DFT results

Ba3CoO6 (space group C2/m) (on the lattice of Ba3IrO6) was studied in MACE-MPA-0 (machine-learned potential) (remark: without LO-TO splitting), where its highest zone-center phonon equals 499 cm-1.
trigonal Zn2SeTe (space group P3m1) was studied in DFT (LDA) (remark: without LO-TO splitting), where its highest zone-center phonon equals 242 cm-1.
Within DFT-PBEsol, tetragonal VAgSi2 (space group P4/mmm) (remark: without LO-TO splitting) is found to have a highest zone-center phonon of 357 cm-1.
Ge5Si7 (space group P3m1) was studied in DFT-r2SCAN (remark: without LO-TO splitting), where its highest zone-center phonon equals 491 cm-1.
Within DFT-PBEsol, trigonal TiMo3N4 (space group P-3m1) (remark: without LO-TO splitting) is found to have a highest zone-center phonon of 620 cm-1.
Within PET-OMAD-S (machine-learned potential), InAl2P2N (space group P3m1) (remark: without LO-TO splitting) is found to have a highest zone-center phonon of 675 cm-1.
Within MACE-MPA-0 (machine-learned potential), CuHg2InTe4 (space group Cm) (+2.4% biaxial strain in the (010) plane) (remark: without LO-TO splitting) is found to have a highest zone-center phonon of 147 cm-1.
Within DFT-PBEsol, rhombohedral In7P2As5 (space group R3m) (remark: without LO-TO splitting) is found to have a highest zone-center phonon of 314 cm-1.
Pb2TeI2 (space group R-3m) was studied in DFT (LDA) (remark: without LO-TO splitting), where its highest zone-center phonon equals 118 cm-1.
Within PET-OMAD-S (machine-learned potential), tetragonal CaBeSe2 (space group I-42d) (remark: without LO-TO splitting) is found to have a highest zone-center phonon of 501 cm-1.
Within DFT-HSE06, YScIn2N4 (space group I4/mmm) (at 4 GPa) (remark: without LO-TO splitting) is found to have a highest zone-center phonon of 526 cm-1.
trigonal Sn3S2Se4 (space group P3m1) (+0.5% uniaxial strain along [0001]) was studied in r2SCAN+D3(BJ) (remark: without LO-TO splitting), where its highest zone-center phonon equals 325 cm-1.
Within DFT-r2SCAN, Mo3Cu2 (space group I4/mmm) (remark: without LO-TO splitting) is found to have a highest zone-center phonon of 243 cm-1.
Within DFT-PBEsol, orthorhombic PdO2F (space group C222_1) (remark: without LO-TO splitting) is found to have a highest zone-center phonon of 1061 cm-1.
Within CHGNet 0.3.0 (machine-learned potential), cubic CsCdCl3 (space group Pm-3m) (remark: without LO-TO splitting) is found to have a highest zone-center phonon of 198 cm-1.
Within DFT-PBEsol, trigonal InAl3N4 (space group P3m1) (remark: without LO-TO splitting) is found to have a highest zone-center phonon of 807 cm-1.
Within Vashishta (force field), wurtzite indium phosphide (+3% shear strain between [11-20] and [0001]) (remark: without LO-TO splitting) is found to have a highest zone-center phonon of 354 cm-1. When unstrained InP (zinc blende, F-43m) is measured, the highest zone-centre phonon is 302 cm⁻¹ (confocal micro-Raman).
trigonal Ga3As2Sb (space group P3m1) was studied in DFT-r2SCAN (remark: without LO-TO splitting), where its highest zone-center phonon equals 259 cm-1.
Within PET-OMAD-S (machine-learned potential), rhombohedral RbIrS2 (space group R3m) (remark: without LO-TO splitting) is found to have a highest zone-center phonon of 344 cm-1.
Within GFN1-xTB (tight binding), Ga2Al2As3Sb (space group Cmm2) (remark: without LO-TO splitting) is found to have a highest zone-center phonon of 335 cm-1.
trigonal MgHgS2 (space group P3m1) was studied in PET-OMAD-S (machine-learned potential) (remark: without LO-TO splitting), where its highest zone-center phonon equals 347 cm-1.
cubic K2YO6I (space group Fm-3m) (+3% biaxial strain in the (001) plane, other dimensions held) was studied in DFT-PBEsol (remark: without LO-TO splitting), where its highest zone-center phonon equals 727 cm-1.
rhombohedral Ti2Ru3Sb2 (space group R3m) was studied in DFT-PBEsol (remark: without LO-TO splitting), where its highest zone-center phonon equals 265 cm-1.
rhombohedral Sb4Se3 (space group R-3m) (+2% uniaxial strain along [1-100]) was studied in MACE-MPA-0+D3(BJ) (machine-learned potential) (remark: without LO-TO splitting), where its highest zone-center phonon equals 175 cm-1.